Simulation summary

Crystal, Symmetry, Method, Result, lab value
dilithium peroxide, Fm-3m, PBE, calculated Eg 0.00 eV, "LiO (P63/mmc): optical gap 3.0 eV (powder, 295 K, UV/Vis diffuse reflectance)"
LaYAl2O6, P2_1/m, G₀W₀@r²SCAN, "calculated minimum direct gap minus fundamental gap from G0W0, excluding exciton binding 0.07 eV", -
MgBeSi, P6_3/mmc, PBE, magnetic moment 0.00 μB/atom, -
K2Sn2O3, I213, r²SCAN, calculated Eg 1.50 eV, -
fluoroperovskite caesium calcium fluoride, -, a calculation of Ce³⁺'s light (PBEsol ΔSCF and a learned potential's force constants), Ce³⁺ emission bandwidth at 300 K (each of the two bands) 283 meV, -
Ba2CuScO4, P4/mmm, HSE06, calculated smallest direct gap 3.53 eV, -
KMoO2(PO4), Fddd, r²SCAN, ΔHf -2.32 eV atom⁻¹, -
Na3TlI4, I4/mmm, HSE06, calculated Eg 2.88 eV, -
"Si: the Si(001) surface with 2 As, 1 P and 1 H added, structure fc901d", -, PBEsol, E − E_initial -0.57 eV, -
Ruddlesden–Popper K2La2Ti3O10, -, r²SCAN, magnetic moment 0.00 μB/atom, -
LiZnAsO4, R3, r²SCAN+rVV10, magnetic moment 0.00 μB/atom, -
NaSr4N2I3, R-3m, r²SCAN+rVV10, volumetric mass density 4.74 g/cm3; E_hull (compound itself excluded from the hull) 22 meV/atom; cohesive energy of the solid 3.64 eV atom⁻¹, -